Crystal  Symmetry  System  Functional  Remark  Result  expt.
CaLaYZn  I4/mmm  -  PBEsol+U  -  density of states within about 0.2 eV of the Fermi level 1.215 states/eV per atom  -
AlGeSb  R$\bar{3}$m, no. 166  -  DFT (PBEsol)  -  density of states within about 0.2 eV of the Fermi level 0.104 states/eV per atom; shear modulus (Hill average) 26.60 GPa; Young's modulus (Hill average) 68.54 GPa; elastic constant C11 87.96 GPa; elastic constant C12 35.79 GPa; elastic constant C13 31.93 GPa  -
CoGe  Pnma, no. 62  biaxially strained by -3% in the (010) plane, cell otherwise fixed  DFT (PBEsol)  -  density of states within about 0.2 eV of the Fermi level 0.775 states/eV per atom; energy relative to the unstrained cell 32.90 meV/atom; mean in-plane stress, positive in tension -14.77 GPa  -
Al$_{6}$TaTi  C2/m, no. 12  -  HISS  -  density of states within about 0.2 eV of the Fermi level 0.238 states/eV per atom  -
BaCd2  P6/mmm  -  optB88-vdW  -  density of states within about 0.2 eV of the Fermi level 0.819 states/eV per atom  -
Sc$_{2}$GeN  P6$_{3}$/mmc, no. 194  -  DFT (PBEsol)  -  density of states within about 0.2 eV of the Fermi level 0.297 states/eV per atom; shear modulus (Hill average) 90.06 GPa; Young's modulus (Hill average) 219.7 GPa; elastic constant C11 242.8 GPa; elastic constant C12 69.36 GPa; elastic constant C13 73.74 GPa  -
PdV$_{5}$  Cmmm, no. 65  at p = 1.5 GPa  r2SCAN+SOC  -  density of states within about 0.2 eV of the Fermi level 0.849 states/eV per atom  -
Au$_{5}$Sr  F$\bar{4}$3m, no. 216  -  HSE06 hybrid DFT  doubtful  density of states within about 0.2 eV of the Fermi level 0.297 states/eV per atom  -
InHf$_{2}$S  R3m, no. 160  at the lattice parameters of Ti$_{2}$InS  SOGGA11  -  density of states within about 0.2 eV of the Fermi level 0.433 states/eV per atom; mean Fermi velocity 4.791 10⁵ m/s  -
Al$_{2}$MgB$_{6}$  P6/mmm, no. 191  -  HSE06 hybrid DFT  -  density of states within about 0.2 eV of the Fermi level 0.076 states/eV per atom  -
Au$_{2}$As  Fm$\bar{3}$m, no. 225  -  MS1  -  density of states within about 0.2 eV of the Fermi level 0.270 states/eV per atom; mean Fermi velocity 8.821 10⁵ m/s  -
Ni$_{3}$N  P$\bar{6}$m2, no. 187  at the lattice parameters of Mn$_{3}$N  r2SCAN meta-GGA  -  density of states within about 0.2 eV of the Fermi level 0.616 states/eV per atom; mean Fermi velocity 2.868 10⁵ m/s; spin polarisation near the Fermi level -46.67 %; largest spin moment on one atom 0.708 μB  -
Ag$_{3}$Ti  P6$_{3}$/mmc, no. 194  -  PBEsol+SOC  -  density of states within about 0.2 eV of the Fermi level 1.055 states/eV per atom; largest spin moment on one atom 0.629 μB; largest orbital moment on one atom, in size 0.010 μB  -
CuHfP  P$\bar{6}$m2, no. 187  -  MS-B86bl  -  density of states within about 0.2 eV of the Fermi level 0.096 states/eV per atom  -
Pt$_{2}$PdCoN  P4/mmm, no. 123  at the lattice parameters of CoPdNi$_{2}$N  r2SCAN meta-GGA  -  density of states within about 0.2 eV of the Fermi level 0.663 states/eV per atom; spin polarisation near the Fermi level -21.72 %; largest spin moment on one atom 1.728 μB  -
Cu3Au-type Ir$_{3}$Ti  -  -  optB88-vdW  -  density of states within about 0.2 eV of the Fermi level 0.687 states/eV per atom; mean Fermi velocity 4.831 10⁵ m/s  -
GaIrLaCa  Amm2, no. 38  -  BLYP  -  density of states within about 0.2 eV of the Fermi level 0.782 states/eV per atom; mean Fermi velocity 3.154 10⁵ m/s  -
LiAuCaGe$_{2}$  I$\bar{4}$m2, no. 119  -  SG4  -  density of states within about 0.2 eV of the Fermi level 0.323 states/eV per atom  -
ordered Zr$_{0.5}$Ti$_{1.5}$Ge  I4mm, no. 107  -  MVS  -  density of states within about 0.2 eV of the Fermi level 0.920 states/eV per atom  -
LaPtP  P-6m2  -  r2SCAN-L  -  density of states within about 0.2 eV of the Fermi level 0.359 states/eV per atom; mean Fermi velocity 3.207 10⁵ m/s  -
Al$_{3}$V$_{2}$  C2/m, no. 12  ε_[001] = -2%, uniaxial  MN15-L  -  density of states within about 0.2 eV of the Fermi level 0.332 states/eV per atom  -
B19 PtTi  -  biaxial ε$_{∥}$ = +2%, (001) plane  SCAN+rVV10  -  density of states within about 0.2 eV of the Fermi level 0.827 states/eV per atom; mean Fermi velocity 3.549 10⁵ m/s; energy relative to the unstrained cell 15.55 meV/atom; mean in-plane stress, positive in tension 7.847 GPa  -
Ti3AlC  Pm-3m  -  DFT (PBEsol)  -  density of states within about 0.2 eV of the Fermi level 0.580 states/eV per atom; shear modulus (Hill average) 109.2 GPa; Young's modulus (Hill average) 268.0 GPa; elastic constant C11 348.5 GPa; elastic constant C12 71.20 GPa; elastic constant C44 93.01 GPa  shear modulus 83.4 GPa (powder), Young's modulus 208.9 GPa (powder)
HfTe$_{2}$  P6$_{3}$mc, no. 186  biaxial ε$_{∥}$ = -1%, (0001) plane  LAK  -  density of states within about 0.2 eV of the Fermi level 0.216 states/eV per atom  -
CrB-type CaSi  -  ε_[100] = -2%, uniaxial  DFT (PBEsol)  -  density of states within about 0.2 eV of the Fermi level 0.483 states/eV per atom; mean Fermi velocity 3.874 10⁵ m/s; Drude plasma energy (mean over directions) 3.147 eV; resistivity times mean free path, ρλ (mean over directions) 23.43 10⁻¹⁶ Ω m²; energy relative to the unstrained cell 2.345 meV/atom; uniaxial stress, positive in tension -1.658 GPa  -
NiNbSi  I4/mmm, no. 139  -  MS2  -  density of states within about 0.2 eV of the Fermi level 0.658 states/eV per atom  -
In$_{3}$Ti$_{4}$  P6/mmm, no. 191  -  HSE06 hybrid DFT  -  density of states within about 0.2 eV of the Fermi level 0.392 states/eV per atom  -
NbCo$_{2}$Si$_{2}$  I4/mmm, no. 139  biaxial ε$_{∥}$ = +1.6%, (100) plane  DFT (PBEsol)  -  density of states within about 0.2 eV of the Fermi level 0.508 states/eV per atom; energy relative to the unstrained cell 7.457 meV/atom; mean in-plane stress, positive in tension 5.821 GPa  -
ordered Y$_{3}$Al$_{0.5}$Ga$_{0.5}$N  Fm$\bar{3}$m, no. 225  under +6.75% shear between [110] and [001]  HSE06 hybrid DFT  -  density of states within about 0.2 eV of the Fermi level 0.343 states/eV per atom; energy relative to the unstrained cell 21.46 meV/atom; shear stress 4.742 GPa  -
MnCrV$_{4}$  P4/mmm, no. 123  -  optB86b-vdW  -  density of states within about 0.2 eV of the Fermi level 0.853 states/eV per atom  -
TaW$_{3}$  Ama2, no. 40  -  rMS-RPBEl  doubtful  density of states within about 0.2 eV of the Fermi level 0.660 states/eV per atom  -
ordered Hf$_{0.5}$Zr$_{0.5}$BiS  Imm2, no. 44  -  optB86b-vdW  -  density of states within about 0.2 eV of the Fermi level 0.269 states/eV per atom  -